2H-chromium disulfide, +3.6% shear deformation between [11-20] and [0001] by r2SCAN meta-GGA => calculated VBM–CBM gap 0.79 eV
Mg2ZnCdTe4 (space group Pm), +1.2% biaxial strain in the (001) plane by AM05 => calculated VBM–CBM gap 1.47 eV
Ta4Mo3Pt (space group #47) by r²SCAN+D3(BJ)-ATM => calculated VBM–CBM gap 0.00 eV
tetragonal platinum(II) sulfide by HSE06 hybrid DFT => calculated VBM–CBM gap 1.67 eV; vs lab value: band gap 1.4 eV (powder, diffuse reflectance)
Nb3Mo (space group #71) by PBEsol+SOC => calculated VBM–CBM gap 0.00 eV
CsZnSbBr4Cl2 (space group #5) by HSE06 hybrid DFT => calculated VBM–CBM gap 3.81 eV
CsMg4PAs2 (space group #123), external pressure of 3 GPa by r²SCAN+D3(BJ) => calculated VBM–CBM gap 1.41 eV
Co2CrS4 (space group #111) by PBEsol+SOC => calculated VBM–CBM gap 0.00 eV